First-principles data

DFT (PBEsol) gives the molybdenum gallium boride MoGa₂B₂ (space group Imm2, No. 44) (remark: doubtful: the gap is so narrow that the bands may be crossed or inverted) a theoretical minimum vertical band gap of 0.151 eV.

DFT (PBE) predicts that ordered Mo₀.₅W₀.₅N (space group P-6m2, No. 187) (P-6m2 ordering, 12% unlike pairs) has a volume of 10.1 Å³ per atom.

DFT (r2SCAN) predicts that a sheet of HfSSe (remark: doubtful) has an electron affinity of 4.91 eV.

DFT (LDA) gives 1T-PtSe2 (space group P-3m1) a lowest zone-center optical phonon frequency (negative if imaginary) of 162.0 cm⁻¹.

PBE+D3(BJ) gives the vanadium tungsten niobium sulfide VW₂NbS₈ (space group Pmm2, No. 25) (uniaxially strained by +2% along [100]) a volume of 17.7 Å³ per atom.

DFT (r2SCAN) gives the cobalt palladium nickel silicide CoPdNi₂Si₈ (space group Cm, No. 8) a lattice parameter a of 12.78 angstrom, a lattice constant b of 3.826 angstrom, a length of lattice vector c of 6.698 angstrom, a D_calc of 5.214 g/cm^3, a nearest-neighbor distance averaged over all atoms of 2.317 angstrom and a β (conventional cell) of 99.28 °.

PET-OMAD-S (machine-learned potential) predicts that the hafnium titanium vanadium silicide HfTi₂VSi₄ (space group Pmmm, No. 47) (remark: without LO-TO splitting) has a highest-frequency Γ mode without LO–TO splitting of 391 cm⁻¹.

LDA+U gives a 2D sheet of chromium molybdenum oxide CrMoO₆ (remark: doubtful) a valence band maximum below the vacuum level of 8.73 eV.

DFT (PBE) gives ordered Mg₀.₂Zn₀.₈S (space group R3m, No. 160) a total (electronic + ionic) dielectric constant of 8.9.

WC gives Li2NbSe2 (space group P-4m2) (+2.4% biaxial strain in the (001) plane) a mean density of states in a window of roughly ±0.2 eV centred on EF of 0.807 states/eV per atom.

TASK gives ilmenite-type MnSnO₃ (space group R-3, No. 148) a maximum atom-resolved spin moment of 4.551 μ_B.

DFT (LDA) predicts that ordered Si₀.₅Ge₀.₂₅Sn₀.₂₅ (space group Pmm2, No. 25) (+4.5% [100]/[001] shear strain) (remark: without LO-TO splitting) has a highest-frequency Γ mode without LO–TO splitting of 455 cm⁻¹.

r2SCAN+D4 gives InGa₂N₂Sb (space group Imm2, No. 44) ((001) in-plane biaxial strain of +2%) a mean density of states in a window of roughly ±0.2 eV centred on EF of 0.189 states/eV per atom.

DFT (PBEsol) gives Fe4GeSi3 (space group R3) a volume of 11.1 Å³ per atom.

DFT (r2SCAN) gives Pb₂Ge₂C (space group Cm, No. 8) (remark: doubtful) a mean density of states in a window of roughly ±0.2 eV centred on EF of 0.220 states/eV per atom.

DFT (PBE) gives sulvanite-type Cu₃TaSe₄ (space group P-43m, No. 215) a lattice parameter a of 5.713 angstrom, a D_calc of 6.122 g/cm^3, a nearest-neighbor distance averaged over all atoms of 2.464 angstrom, a minimum distance from Ta to its nearest neighbors of 2.461 angstrom and a first-shell Ta bond distance (max.) of 2.461 angstrom. In the lab, it shows a = 5.662 Å (powder, X-ray diffraction).

MACE-MPA-0 (machine-learned potential) gives PbB₂SiO₆ (space group R-3, No. 148) an arithmetic mean of the Voigt and Reuss shear moduli of 65.71 GPa, a Hill Young's modulus EH of 170.9 GPa, an elastic modulus C11 of 331.8 GPa, an elastic modulus C12 of 83.66 GPa, an elastic modulus C13 of 99.52 GPa and an elastic modulus C33 of 147.6 GPa.

PW91 predicts that the lead zirconium tin oxide Pb₂ZrSnO₆ (space group Pmm2, No. 25) (with the lattice vectors of Pb₂TiSnO₆) has a theoretical minimum vertical band gap of 2.609 eV.

PBE+D3 gives ordered GaSe₀.₅S₀.₅ (space group P-6m2, No. 187) (P-6m2 ordering, 33% unlike pairs) a theoretical VBM–CBM gap of 0.99 eV.

DFT (PBE) predicts that the zinc iron silicide Zn₂FeSi (space group Fm-3m, No. 225) (remark: not the ground state) has a mean density of states in a window of roughly ±0.2 eV centred on EF of 0.820 states/eV per atom, an average Fermi velocity of 3.695 10⁵ m/s, a spin polarization ratio near the Fermi energy of -43.41 %, a maximum atom-resolved spin moment of 2.015 μ_B, a free-carrier plasma energy averaged over all directions of 5.511 eV and a direction-averaged ρλ of 9.668 10⁻¹⁶ Ω m².

DFT (PBEsol) predicts that the scandium niobium carbide ScNbC₂ (space group R-3m, No. 166) ((0001) in-plane biaxial strain of -1%) has a volume of 11.3 Å³ per atom.

DFT (LDA) predicts that CoNiCu (space group P3m1) (-0.75% biaxial strain in the (10-10) plane) has a volume of 10.2 Å³ per atom.

DFT (r2SCAN) predicts that the titanium molybdenum carbide TiMoC₂ (space group P4/mmm, No. 123) (with the lattice vectors of TiZrC₂) has a mean density of states in a window of roughly ±0.2 eV centred on EF of 0.487 states/eV per atom, an average Fermi velocity of 5.476 10⁵ m/s, an arithmetic mean of the Voigt and Reuss shear moduli of 139.8 GPa, a Hill Young's modulus EH of 325.4 GPa, an elastic modulus C11 of 357.1 GPa and an elastic modulus C12 of 45.14 GPa.

PBEsol+U predicts that the strontium manganese oxide Sr₃Mn₂O₈ (space group R-3m, No. 166) has a conduction-band effective mass of 1.63 m_e.

GW (G0W0@PBE) predicts that KNbO3 (space group Pm-3m) (+2.4% uniaxial strain along [111]) has a theoretical VBM–CBM gap of 2.28 eV.

DFT (PBE) gives CdMn3Te4 (space group P-3m1) (+1% uniaxial strain along [11-20]) (remark: not the ground state) a volume of 24.8 Å³ per atom.

PET-MAD-S 1.6 (machine-learned potential) predicts that a 2D sheet of tin sulfide SnS₂ (biaxial in-plane strain ε = +1.5%) (remark: without LO-TO splitting) has a highest-frequency Γ mode without LO–TO splitting of 358 cm⁻¹.

DFT (PBEsol) predicts that MgSiN₂ (space group P3m1, No. 156) (with the lattice vectors of MgGeN₂) has a theoretical minimum vertical band gap of 0.972 eV. In the lab, MgSiN2 (Pna21) shows a smallest direct gap of 6.35 eV (film, optical transmittance).

PBE+U predicts that the gadolinium silver silicide GdAgSi₂ (space group C2/m, No. 12) has a net magnetic moment μ of 0.01 μB per atom.

DFT (LDA) predicts that ordered Hf₀.₂₅Zr₀.₇₅O₂ (space group C2/m, No. 12) has a theoretical minimum vertical band gap of 3.742 eV.

DFT (PBE) predicts that Sc2V2PdCu (space group P4/mmm) (remark: doubtful: it includes the strain energy of another functional's geometry) has a ΔHf of -0.01 eV atom⁻¹.

EAM (force field) gives Ti2AgAl5 (space group P2) a compression modulus of 70 GPa.